ScTiFe4 (space group F-43m); DFT (r2SCAN) (remark: doubtful); a: 6.948 angstrom; mass per unit volume: 6.261 g cm⁻³; mean nearest-neighbour distance: 2.597 angstrom; mean bond length at the Fe site for 6-fold coordination: 2.457 angstrom
orthorhombic Bi2O2Se (space group No. 71); DFT (LDA); electron effective mass m*: 0.29 m_e [lab value: Bi2O2Se (body-centred tetragonal, I4/mmm): electron mass = 0.14 m_e (single crystal, in the basal plane, 10 K, ARPES)]
monoclinic Cu2AgC3N3S3 (space group No. 8); PET-OMAD-S (machine-learned potential); formation enthalpy: 0.19 eV per atom
tetragonal Sr4Rh4PbSi3 (space group No. 107); DFT (r2SCAN); formation enthalpy: -0.73 eV per atom
trigonal Ag2InScO4 (space group No. 164); DFT-PBEsol; bulk modulus B0: 131 GPa
monoclinic Li2CdSiSe2STe (space group No. 8); DD-RSH-CAM+SOC; calculated bandgap: 2.98 eV
hexagonal Sc3NiAl5 (space group No. 189); SCAN; density of states N(E) averaged over approximately EF ± 0.2 eV: 0.325 states/eV per atom
tetragonal Ba2CoAuN (space group No. 123), under 3 GPa; DFT (LDA); mean atomic volume: 21.1 Å3/atom